Calculated properties

In experiments on Na2HgO2 (I4/mmm), the volume is 15.49 Å³/atom (diffraction). We ran DFT (PBEsol) on Na2HgO2 (space group No. 139) and found that its V/N is 15.4 Å^3/atom.
When Al2PAs (space group R-3m) is calculated with DFT (PBEsol), the incompressibility is 98 GPa.
As measured, LiIrGa2 (Fm-3m) at ambient pressure has a = 6.032 Å (295 K, powder X-ray diffraction). When Heusler LiIrGa2 (P = 3 GPa) is calculated with DFT (PBEsol), the lattice parameter along the a axis is 5.976 angstrom, the volumetric mass density is 10.54 g/cm^3, the mean nearest-neighbour distance is 2.588 angstrom, the shortest Ga–neighbor distance in the first coordination shell is 2.588 angstrom, the longest Ga bond length in the first coordination shell is 2.588 angstrom and the volume strain ε_V is -1.980 %.
Experiment gives ScAuSn (F-43m) at ambient pressure a volume of 22.04 Å³/atom (diffraction). We ran PET-OMat-S (machine-learned potential) on half-Heusler ScAuSn (space group F-43m) (at 1 GPa) and found that its V/N is 22.7 Å^3/atom.
Measurements on unstrained ScNiSb (F-43m) find a thermal conductivity of 8.1 W/(m K) (295 K, measured total). When half-Heusler ScNiSb (-1.2% [001] uniaxial strain) is calculated with PET-OMat-S+D3(BJ) (machine-learned potential), the direction-averaged lattice contribution to the thermal conductivity at 300 K is 15.97 W/(m K), the lattice thermal conductivity perpendicular to the c axis at 300 K is 15.77 W/(m K), the lattice thermal conductivity κ_L along c at 300 K is 16.38 W/(m K) and the orientation-averaged phonon thermal conductivity at 300 K for isotopically pure material is 16.54 W/(m K).
When TiTaW2 (space group P4mm) is calculated with PET-OMat-S (machine-learned potential) (remark: without LO-TO splitting), the highest optical phonon frequency at Γ is 258 cm^-1.
Experiment gives GaAs (F-43m) a band gap of 1.42 eV (cubic, direct). We ran B3LYP on zinc-blende GaAs (space group F-43m) and found that its calculated direct band gap is 1.470 eV.
We ran DFT (r2SCAN) on NiAgCu2 (space group No. 123) and found that its lowest zone-centre optic mode frequency (negative when imaginary) is 124.9 cm^-1.
When HfSn3O8 (space group No. 71) is calculated with DFT (PBEsol), the incompressibility is 199 GPa.
When LiCu2Al (space group Fm-3m) is calculated with DFT (PBEsol) (remark: without LO-TO splitting), the highest optical phonon frequency at Γ is 438 cm^-1.
When unstrained SiC (3C, F-43m) is measured, the electron mass is 0.32 m_e (conductivity). When beta-silicon carbide (+2% [110] uniaxial strain) is calculated with GFN1-xTB (tight binding) (remark: doubtful: the result may have an error that comes from the set-up or the analysis), the electron effective mass m* is 0.44 m_0.
In the lab, LiAlSi (F-43m) shows a volume of 17.38 Å³/atom (diffraction). We ran DFT (PBEsol) on LiAlSi (space group No. 216) and found that its V/N is 17.1 Å^3/atom.
When unstrained In (I4/mmm) is measured, the band gap is 0 eV (a metal, no gap). When body-centered tetragonal indium (-1.2% [100] uniaxial strain) is calculated with DFT (LDA), the calculated band-gap energy is 0.00 eV.
We ran DFT (PBEsol) on NbPd3 (space group I4/mmm) (on the lattice of NbNi3) and found that its density of states N(E) averaged over approximately E_F ± 0.2 eV is 0.376 states/eV per atom and its average v_F is 5.494 10⁵ m/s.
Measurements on unstrained BP (zinc blende, F-43m) find a highest zone-centre phonon of 794 cm⁻¹ (300 K, Raman scattering). When wurtzite BP (space group P63mc) (+2% biaxial strain in the (0001) plane) is calculated with r²SCAN+D3(BJ) (remark: without LO-TO splitting), the highest optical phonon frequency at Γ is 804 cm^-1.
We ran DFT (r2SCAN) on InTe (space group Fm-3m) and found that its intrinsic resistivity at 300 K is 24.9 μΩ cm.
In the lab, NaYS2 (R-3m) shows an optical gap of 4.01 eV (at room temperature, from photoluminescence excitation spectra, on an Eu-doped single crystal). We ran B3LYP on NaYS2 (sodium yttrium sulfide) (space group No. 166) and found that its calculated band-gap energy is 3.68 eV.
We ran DFT (PBEsol) on NaNCO (space group No. 160) (P = 7.5 GPa) and found that its reciprocal of the direction-averaged inverse hole effective mass is 1.898 m_0, its C11 is 67.45 GPa, its C12 is 46.60 GPa, its C13 is 59.65 GPa and its C33 is 182.1 GPa.
We ran DFT (PBEsol) on BaSi4 (space group I4/mmm) (on the lattice of BaAl4) and found that its intrinsic resistivity at 300 K is 23.5 μΩ cm.
When fluorite-type PtAl2 (space group Fm-3m) is calculated with DFT (PBEsol) (remark: doubtful), the intrinsic resistivity at 300 K is 6.8 μΩ cm.
We ran PBE+D3(BJ) on antifluorite Li2Se (space group Fm-3m) and found that its calculated band-gap energy is 3.24 eV.
We ran DFT (PBEsol) on tetragonal germania (P = 1.5 GPa) and found that its electron effective mass m* is 0.24 m_0.
Experiment gives TiH2 (I4/mmm) a volume of 7.25 Å³/atom (diffraction). We ran SevenNet-l3i5 (machine-learned potential) on epsilon-TiH2 (space group I4/mmm) and found that its V/N is 7.2 Å^3/atom.
We ran DFT (r2SCAN) on rock-salt lithium chloride (space group No. 225) ((110)-plane biaxial strain: -3%) and found that its elastic strain energy is 8.546 meV per atom and its half-trace of the in-plane stress tensor (compression negative) is -2.623 GPa.
We ran PET-OMAD-S (machine-learned potential) on CuAl3 (space group No. 123) and found that its V/N is 14.6 Å^3/atom.
When NbSiC2 (space group No. 160) is calculated with DFT (r2SCAN), the basal-plane ρλ is 15.34 10⁻¹⁶ Ω m² and the ρλ along the c-axis is 13.21 10⁻¹⁶ Ω m².
When HfSiC2 (space group P3m1) (-1.6% biaxial strain in the (0001) plane) is calculated with revPBE, the electron effective mass m* is 0.41 m_0.
When CaF2 (space group Fm-3m) is calculated with DFT (PBEsol), the electron effective mass m* is 0.55 m_0.
Measurements on VB2 (P6/mmm) find a formation enthalpy of -203.9 kJ/mol (hexagonal). We ran DFT (PBEsol) on AlB2-type vanadium diboride (space group No. 191) and found that its formation energy is -0.80 eV atom⁻¹.
Experiment gives unstrained ZnSe (F-43m) a shear modulus of 29.1 GPa, a Young's modulus of 70.3 GPa (polycrystal, CVD material) and a Poisson's ratio of 0.28 (polycrystal, CVD). We ran DFT (PBEsol) on sphalerite zinc selenide (-2.4% [001] uniaxial strain) and found that its Voigt–Reuss–Hill shear modulus is 28.58 GPa, its polycrystalline Young's modulus (Hill) is 75.15 GPa, its elastic strain energy is 2.113 meV per atom, its uniaxial stress (tension positive) is -1.157 GPa and its ν_H is 0.315.
When TaWNbRu (space group No. 216) is calculated with DFT (PBEsol), the incompressibility is 263 GPa.
When Al (Fm-3m) at ambient pressure is measured, a = 4.05 Å (99.5% purity). When Al (fcc, Fm-3m) at ambient pressure is measured, the density is 2.7 g/cm³. We ran DFT (PBEsol) on Al (aluminum) (space group No. 225) (P = 6 GPa) and found that its lattice parameter along the a axis is 3.932 angstrom, its volumetric mass density is 2.949 g/cm^3, its mean nearest-neighbour distance is 2.780 angstrom, its shortest Al–neighbor distance in the first coordination shell is 2.780 angstrom, its longest Al bond length in the first coordination shell is 2.780 angstrom and its volume strain ε_V is -6.075 %.